Simulation summary

Compound & experimental value & Functional & r2SCAN BTE coherent share of κ$_{lat}$ at 300 K [%] & Ratio of largest to smallest principal lattice thermal conductivity at 300 K from the phonon Boltzmann equation at the r²SCAN level & Lowest principal lattice thermal conductivity at 300 K from the phonon Boltzmann equation with r2SCAN force constants [W/m·K] & Mean relative spectral width of the phonon modes at 300 K from Boltzmann transport theory at the r²SCAN level [%] & avg. lattice thermal conductivity (LTC) at 300 K with the r2SCAN meta-GGA [W/m·K] \\
\hline
monazite LaPO$_{4}$ & thermal conductivity 3.61 W/(m K) (polycrystal, 298 K, from thermal diffusivity) & Boltzmann equation in r2SCAN & 9.28 & 1.56 & 2.78 & 1.76 & 3.42 \\